DFT results

compound & space group & method & result & experimental value \\
\hline
LiCu2Si & Fm-3m & DFT-r2SCAN & shear modulus of elasticity 63 GPa; E 161 GPa & - \\
CaU3O10 & P-1, no. 2 & DFT-r2SCAN & shear modulus of elasticity 40 GPa; E 104 GPa & - \\
CsSr2Cl5 & Imm2, no. 44 & r2SCAN+rVV10 & calculated band gap 5.3 eV & - \\
BeGeF4 & R3, no. 146 & HSE06+D3 & calculated direct gap E_g^dir 6.60 eV; calculated density 2.57 g cm⁻³; decomposition energy (negative if stable) 127 meV per atom & - \\
Zr2MoO4(PO4)2 (zirconium molybdate phosphate) & Pbcn, no. 60 & r2SCAN+U & volume per atom 16 A^3/atom & - \\
KAl(SO4)2 (potassium aluminum sulfate) & P-3m1, no. 164 & TASK & calculated smallest vertical gap minus fundamental gap at the TASK level 0.05 eV & - \\
La3Y3FeSb2 & P-62m & DFT-r2SCAN & total magnetic moment per atom 0.0 μ_B/atom & - \\
Cs2RbAg3P2 & R-3m, no. 166 & DFT-r2SCAN & volume per atom 31 A^3/atom & - \\
UVB4 & Cmmm & DFT-r2SCAN & formation enthalpy -0.7 eV atom⁻¹ & - \\
Mg2Ni5CuB & I4/mmm, no. 139 & DFT-r2SCAN & calculated density 6.77 g cm⁻³; cohesive energy (E_coh) 4.29 eV atom⁻¹; density of states at the Fermi energy 0.18 per eV per atom & - \\
TaB2 & P-6m2 & DFT-r2SCAN & calculated density 11.23 g cm⁻³; cohesive energy (E_coh) 7.35 eV atom⁻¹; density of states at the Fermi energy 0.35 per eV per atom & TaB2 (hexagonal, P6/mmm): density = 12.54 g/cm³ (theoretical density from lattice), cohesive energy = 7.37 eV per atom (atomization energy from thermochemical data at 298 K) \\
Ba3Sb & I4/mmm & DFT-r2SCAN & calculated density 4.43 g cm⁻³; cohesive energy (E_coh) 2.96 eV atom⁻¹; density of states at the Fermi energy 0.51 per eV per atom & - \\
TiNiSi-type LaPtSn & - & r2SCAN+rVV10 & calculated band gap 0.0 eV & - \\
EuV2As2 & I4/mmm, no. 139 & DFT-PBE & largest local moment 6.73 μB; magnetization 0.83 T; magnitude of the spin polarization at the Fermi level 31 %; energy of the lowest non-ferromagnetic order relative to the ferromagnetic state 7 meV per magnetic atom & - \\
FeOCl-type titanium(III) oxychloride & Pmmn, no. 59 & DFT-PBE & calculated density 2.92 g cm⁻³; decomposition energy (negative if stable) 12 meV per atom; cohesive energy (E_coh) 5.61 eV atom⁻¹; density of states at the Fermi energy 0.60 per eV per atom & density = 3.14 g/cm³ (FeOCl type, 293 K, pycnometry) \\
LiAuF4 (lithium tetrafluoroaurate) & P42/m, no. 84 & DD-r2SCANH with spin-orbit coupling & smallest vertical gap relative to the band gap E_g, both from DD-r2SCANH 0.01 eV & - \\
ScNiSi3 & Cmmm, no. 65 & DFT-PBE & shear modulus of elasticity 79 GPa; E 196 GPa & - \\
Zn4(ClO4)(NO3)7 & P3 & r2SCAN+rVV10 & calculated band gap 3.0 eV & - \\
rutile-type iron(II) fluoride & - & DFT-r2SCAN & volume per atom 12 A^3/atom & volume = 12.16 Å³/atom (diffraction) \\
HfMoO5 & C2/c & DFT-PBE & calculated density 4.76 g cm⁻³; decomposition energy (negative if stable) 75 meV per atom; cohesive energy (E_coh) 6.61 eV atom⁻¹ & - \\
BiAuTe2 & P63/mmc, no. 194 & r2SCAN+rVV10 & calculated band gap 0.7 eV & - \\
K3LiGeO4 & C2, no. 5 & DFT-PBE & volume per atom 17 A^3/atom & - \\
KRhSn3 & Pm-3m, no. 221 & DFT-r2SCAN & volume per atom 28 A^3/atom & - \\
Li3Ni2RhO6 & C2, no. 5 & r2SCAN+U & calculated density 5.31 g cm⁻³; decomposition energy (negative if stable) 23 meV per atom; density of states at the Fermi energy 0.24 per eV per atom & - \\